Fe$_{5}$Pt$_{2}$PdNi$_{2}$ [P4mm, #99] was studied in r2SCAN meta-GGA, where its lattice parameter along the a axis equals 2.670 angstrom and its c lattice constant equals 18.02 angstrom.

Substitutional tellurium on the phosphorus site in RbGaP [C2/m, #12] (1 of 12 replaced) was studied in r2SCAN meta-GGA, where its lattice parameter along the a axis equals 10.62 angstrom, its lattice constant b equals 4.115 angstrom, its c lattice constant equals 8.436 angstrom, its mean dopant–neighbour distance over the 3 closest atoms equals 2.840 angstrom and its relative change in volume per atom equals 3.687 %.

When ScOsGe (P-62m) is measured, a = 6.928 Å. ScOsGe [P-62m] was studied in r2SCAN meta-GGA, where its lattice parameter along the a axis equals 6.968 angstrom, its c lattice constant equals 3.437 angstrom, its ρ equals 10.61 g cm⁻³, its mean nearest-neighbour distance equals 2.597 angstrom and its minimum distance between any two atoms equals 2.474 angstrom.

Within r2SCAN meta-GGA, substitutional antimony on the silicon site in Ge$_{8}$SiC [Imm2, #44] (1 of 5 replaced) is found to have a lattice parameter along the a axis of 3.866 angstrom, a lattice constant b of 3.864 angstrom, a c lattice constant of 27.39 angstrom, a mean dopant–neighbour distance over the 4 closest atoms of 2.605 angstrom and a relative change in volume per atom of 1.674 %.

MgCrFe$_{2}$B$_{4}$ [Pmmm, #47] was studied in r2SCAN meta-GGA, where its lattice parameter along the a axis equals 2.895 angstrom, its lattice constant b equals 2.931 angstrom and its c lattice constant equals 8.509 angstrom.

Ca3Ag8Ga [Cm] was studied in r2SCAN meta-GGA, where its lattice parameter along the a axis equals 9.681 angstrom, its lattice constant b equals 5.589 angstrom and its c lattice constant equals 9.863 angstrom.

In experiments on CeSiO4 (I41/amd), a = 6.96, c = 6.213 Å (zircon, powder, 300 K, high-pressure synchrotron XRD). CeSiO$_{4}$ [I4$_{1}$/amd, #141] was studied in r2SCAN meta-GGA, where its lattice parameter along the a axis equals 6.989 angstrom, its c lattice constant equals 6.242 angstrom, its ρ equals 5.058 g cm⁻³, its mean nearest-neighbour distance equals 1.745 angstrom and its minimum distance between any two atoms equals 1.634 angstrom.

Within r2SCAN meta-GGA, substitutional germanium on the bismuth site in Mg$_{3}$Rh$_{3}$Bi [R-3m, #166] (1 of 4 replaced) is found to have a lattice parameter along the a axis of 8.795 angstrom, a c lattice constant of 5.408 angstrom, a mean dopant–neighbour distance over the 6 closest atoms of 2.586 angstrom and a relative change in volume per atom of -2.492 %.

Substitutional mercury on the gallium site (site 1 of 2) in In$_{2}$GaSb$_{3}$ [P3m1, #156] (1 of 8 replaced) was studied in r2SCAN meta-GGA, where its lattice parameter along the a axis equals 4.532 angstrom, its c lattice constant equals 22.46 angstrom, its mean dopant–neighbour distance over the 4 closest atoms equals 2.802 angstrom and its relative change in volume per atom equals 0.447 %.

Within r2SCAN+D3(BJ), substitutional scandium on the zirconium site in ZrRuI$_{6}$ [P31m, #157] (1 of 6 replaced) is found to have a lattice parameter along the a axis of 7.176 angstrom, a c lattice constant of 6.515 angstrom, a mean dopant–neighbour distance over the 7 closest atoms of 2.932 angstrom and a relative change in volume per atom of -0.263 %.

Ca$_{2}$HfTaN$_{4}$ [P2/m, #10] was studied in r2SCAN meta-GGA, where its lattice parameter along the a axis equals 5.576 angstrom, its lattice constant b equals 3.217 angstrom and its c lattice constant equals 5.855 angstrom.

HgZn$_{4}$S$_{5}$ [I-4, #82] was studied in r2SCAN meta-GGA, where its lattice parameter along the a axis equals 8.670 angstrom and its c lattice constant equals 5.501 angstrom.